crystal  space group  case  experiment  theory  result
InO2Sc3Sr  P4/nmm  -  -  r2SCAN  shear modulus 38 GPa; Young's modulus 94 GPa
AsAuBa2  Fm-3m  elements: metals  -  r2SCAN  energy of the cheapest swap of two unlike atoms 1.05 eV
CsYTe2  P63/mmc  -  -  HSE06  computed band gap 2.0 eV
ordered Mg0.5Zn0.5Te  R3m  -  -  r²SCAN+rVV10  formation energy -0.8 eV/atom
SrCaSiO4 (calcium strontium orthosilicate)  Pnma  -  -  DD-r²SCANH with spin-orbit coupling  computed band gap 7.7 eV
Mo5N3(20-21)  P6_3/mmc  -  -  r2SCAN  surface energy 2.7 J/m2
F6HfMg  Fm-3m  -  -  r2SCAN  shear modulus 41 GPa; Young's modulus 105 GPa
LaOSnZn  P4/nmm  -  -  PBEsol  bulk modulus 62 GPa
Hf4InS8(0001)  R3m  -  -  r2SCAN  surface energy 0.1 J/m2
CsTi3O6  C2/m  -  -  r2SCAN  shear modulus 30 GPa; Young's modulus 79 GPa
Mg7O9Ti  P312  -  -  HSE06  volume 10 Å³/atom
BC18F15O2  P-1  N_{O} center  -  the study of a defect (r²SCAN+rVV10, along one configuration coordinate)  defect's Huang-Rhys factor 3.2; room-temperature width of the acceptor's emission band 0.54 eV
CuPd2Te2  C2  -  -  r2SCAN  formation energy -0.2 eV/atom
CaGdLuO4  Pnma  -  -  PBEsol ΔSCF, scaled to measurement  estimated energy of Ce³⁺'s lowest 4f-5d absorption 2.36 eV
Y4Pt2N  Fd-3m  -  -  r2SCAN  volume 21 Å³/atom
In3LaO9Y2  P6_3  -  -  HSE06  computed least direct gap 3.86 eV; density 6.17 g/cm³; energy above competing phases 1 meV/atom
CuKPRb  P2_1/m  -  -  r²SCAN+rVV10  volume 27 Å³/atom
Cs6O9W2  I4/m  -  -  r2SCAN  volume 25 Å³/atom
Ni4O7  P3m1  -  -  r2SCAN  formation energy -0.8 eV/atom
CaGeNa2O4  Pmn2_1  -  -  r2SCAN  shear modulus 21 GPa; Young's modulus 58 GPa
Fe3Ga4  C2/m  -  volume = 13.88 Å³/atom (diffraction)  r2SCAN  volume 14 Å³/atom
C17OTc36  P-6m2  non-spin-polarized  -  r2SCAN  formation energy -0.1 eV/atom
AlAsO4 (aluminium arsenate)  I4_1md  -  AlAsO4 (P3121): volume = 13.63 Å³/atom (293 K, diffraction)  r2SCAN  volume 9 Å³/atom
CaHfO8P2  C2/m  -  -  HSE06  computed least direct gap 6.24 eV; density 4.26 g/cm³; energy above competing phases 32 meV/atom
BaO3Ta  P6_3/mmc  -  -  r2SCAN  surface energy of the lowest termination of the easiest face 0.51 J/m²; work function of the lowest termination of the easiest face 1.63 eV
SnTe27Zn26  P3m1  -  -  r²SCAN+rVV10  net magnetic moment 0.0 μB/atom
Ba2TiO4  Fmm2  -  Ba2TiO4 (P21/c): density = 5.3 g/cm³ (pycnometric)  HSE06  computed least direct gap 3.95 eV; computed band gap with spin-orbit coupling 3.74 eV; density 6.00 g/cm³; energy above competing phases 36 meV/atom
Zn3N2 (zinc nitride)  R-3m  -  Zn3N2 (Ia-3): formation enthalpy = -5.4 kcal/mol (298.15 K)  r2SCAN  formation energy 0.0 eV/atom
AgZnAl  P-3m1  -  -  r2SCAN  bulk modulus 99 GPa
Cu2Zn15Zr2  R-3m  -  -  r2SCAN  density 7.82 g/cm³; energy above competing phases 21 meV/atom; cohesive energy 2.36 eV/atom; states at Fermi level 0.26 per eV per atom
Lu2Ni17  P6_3/mmc  -  -  r2SCAN  volume 12 Å³/atom
Cd6Cs4S9  P1  -  -  r²SCANh  volume 30 Å³/atom